DFT results

We ran PET-OMAD-S (machine-learned potential) on WTiNa2O6 in R3 and found that its elastic constant C44 is 35.15 GPa, its Poisson's ratio (Hill average) is 0.318, its longitudinal speed of sound in a polycrystal is 5.746 km/s, its transverse speed of sound in a polycrystal is 2.969 km/s and its elastic Debye temperature is 441.5 K.
We ran PET-OMat-S (machine-learned potential) on NbSi4C5 in R3m and found that its elastic constant C44 is 46.60 GPa, its Poisson's ratio (Hill average) is 0.287, its longitudinal speed of sound in a polycrystal is 9.151 km/s, its transverse speed of sound in a polycrystal is 4.998 km/s and its elastic Debye temperature is 740.3 K.
We ran PET-MAD-S 1.6 (machine-learned potential) on TaNbC2 in P4/mmm and found that its elastic constant C44 is 86.14 GPa, its Poisson's ratio (Hill average) is 0.260, its longitudinal speed of sound in a polycrystal is 6.121 km/s, its transverse speed of sound in a polycrystal is 3.485 km/s and its elastic Debye temperature is 515.4 K.
We ran MACE-MPA-0 (machine-learned potential) on NbHfC2 in P-6m2 and found that its elastic constant C44 is 107.6 GPa.
We ran PET-MAD-S 1.6 (machine-learned potential) on AlGa2LuS6 in R3 and found that its elastic constant C44 is 25.96 GPa, its Poisson's ratio (Hill average) is 0.341, its longitudinal speed of sound in a polycrystal is 5.293 km/s, its transverse speed of sound in a polycrystal is 2.600 km/s and its elastic Debye temperature is 324.1 K.
When AlGa4P2As3 in R3m is calculated with PET-OMat-S (machine-learned potential), the elastic constant C44 is 37.08 GPa, the Poisson's ratio (Hill average) is 0.239, the Vickers hardness (empirical estimate) is 6.300 GPa, the longitudinal speed of sound in a polycrystal is 5.282 km/s, the transverse speed of sound in a polycrystal is 3.093 km/s and the elastic Debye temperature is 361.3 K.
When GaInS2 in R3m is calculated with PET-OMat-S+D3(BJ) (machine-learned potential), the elastic constant C44 is 10.53 GPa.
When γ-InSe in R3m is calculated with rev-vdW-DF2, the elastic constant C44 is 9.62 GPa and the Poisson's ratio (Hill average) is 0.270.
We ran SevenNet-0 (machine-learned potential) on GaAlIn2Se6 in P-6m2 and found that its elastic constant C44 is 17.94 GPa and its Poisson's ratio (Hill average) is 0.446.
When Sn3Ge7 in R3m is calculated with GFN1-xTB (tight binding), the elastic constant C44 is 23.38 GPa, the Poisson's ratio (Hill average) is 0.335, the Vickers hardness (empirical estimate) is 3.640 GPa, the longitudinal speed of sound in a polycrystal is 4.240 km/s, the transverse speed of sound in a polycrystal is 2.114 km/s and the elastic Debye temperature is 236.5 K.
We ran MACE-MPA-0+D3(BJ) (machine-learned potential) on Ga2In2SSe3 in P3m1 and found that its elastic constant C44 is 9.54 GPa and its Poisson's ratio (Hill average) is 0.265.
When Cs2GeBrI5 in I4mm is calculated with PET-OMAD-S (machine-learned potential), the elastic constant C44 is 6.53 GPa.
When cinnabar CdTe in P3121 (on the lattice of HgTe) is calculated with DFT-PBEsol, the elastic constant C44 is 19.75 GPa, the Poisson's ratio (Hill average) is 0.276, the longitudinal speed of sound in a polycrystal is 2.900 km/s, the transverse speed of sound in a polycrystal is 1.614 km/s and the elastic Debye temperature is 172.3 K. Experiment gives unstrained CdTe (F-43m) a Poisson's ratio of 0.4. Experiment gives unstrained CdTe (sphalerite, F-43m) a Debye temperature of 163 K (0 K). Experiment gives unstrained CdTe (zincblende, F-43m) a longitudinal speed of sound of 3.4 km/s (300 K) and a transverse speed of sound of 1.7 km/s (300 K).
When face-centered cubic Sc is calculated with DFT-PBEsol, the elastic constant C44 is 35.03 GPa, the Poisson's ratio (Hill average) is 0.302, the longitudinal speed of sound in a polycrystal is 5.249 km/s, the transverse speed of sound in a polycrystal is 2.797 km/s and the elastic Debye temperature is 324.5 K. Experiment gives Sc (P63/mmc) a longitudinal speed of sound of 5.57 km/s and a transverse speed of sound of 3.07 km/s. Experiment gives Sc (hcp, α, P63/mmc) a Poisson's ratio of 0.279 (298 K). Experiment gives Sc (phase not stated) a Debye temperature of 360 K (calorimetric, Debye fit near T/theta = 0.3).
We ran MACE-MPA-0 (machine-learned potential) on Nb5P6 in P63/mcm and found that its elastic constant C44 is 88.76 GPa.
We ran DFT-PBEsol on Cd2Pt in Fm-3m and found that its elastic constant C44 is 15.91 GPa.
We ran PET-OMAD-S (machine-learned potential) on NbSnGe2 in P3m1 and found that its elastic constant C44 is 3.20 GPa, its Poisson's ratio (Hill average) is 0.453, its longitudinal speed of sound in a polycrystal is 3.432 km/s, its transverse speed of sound in a polycrystal is 1.010 km/s and its elastic Debye temperature is 115.4 K.
When IrSrBaO4 in I4mm is calculated with MACE-MPA-0 (machine-learned potential), the elastic constant C44 is 41.66 GPa.
We ran DFT (r2SCAN) on face-centered cubic Au and found that its elastic constant C44 is 26.34 GPa, its Poisson's ratio (Hill average) is 0.443, its longitudinal speed of sound in a polycrystal is 3.108 km/s, its transverse speed of sound in a polycrystal is 0.998 km/s and its elastic Debye temperature is 130.2 K. Experiment gives it a C44 of 41.5 GPa (single crystal), a Poisson's ratio of 0.42 (fcc), a longitudinal speed of sound of 3240 m/s, or 3.24 km/s (293 K, hard-drawn), a transverse speed of sound of 1200 m/s (293 K, hard-drawn) and a Debye temperature of 165 K (fcc, 0 K, calorimetric).
We ran SevenNet-l3i5 (machine-learned potential) on Zn6SeSTe4 in P3 and found that its elastic constant C44 is 16.03 GPa, its Poisson's ratio (Hill average) is 0.328, its longitudinal speed of sound in a polycrystal is 3.760 km/s, its transverse speed of sound in a polycrystal is 1.902 km/s and its elastic Debye temperature is 211.7 K.
We ran revPBE on face-centered cubic Pd and found that its elastic constant C44 is 61.64 GPa, its Poisson's ratio (Hill average) is 0.386, its longitudinal speed of sound in a polycrystal is 4.233 km/s, its transverse speed of sound in a polycrystal is 1.821 km/s and its elastic Debye temperature is 245.5 K. When it is measured, the C44 is 71.2 GPa (fcc, 0 K), the Poisson's ratio is 0.39 (fcc, 298 K, annealed), the longitudinal speed of sound is 4540 m/s (fcc, 293 K), the transverse speed of sound is 1932 m/s (polycrystal, 293 K) and the Debye temperature is 275 K (from elastic constants, elastic constants extrapolated to 0 K).
When MgHgZnS3 in P3m1 is calculated with MACE-MPA-0 (machine-learned potential), the elastic constant C44 is 17.38 GPa.
We ran MACE-MPA-0 (machine-learned potential) on Al3NiCoIr in P3m1 and found that its elastic constant C44 is 65.01 GPa, its Poisson's ratio (Hill average) is 0.324, its longitudinal speed of sound in a polycrystal is 5.885 km/s, its transverse speed of sound in a polycrystal is 3.004 km/s and its elastic Debye temperature is 430.4 K.
When Ag2MgSiS4 in I-4 is calculated with SevenNet-0 (machine-learned potential), the elastic constant C44 is 17.49 GPa.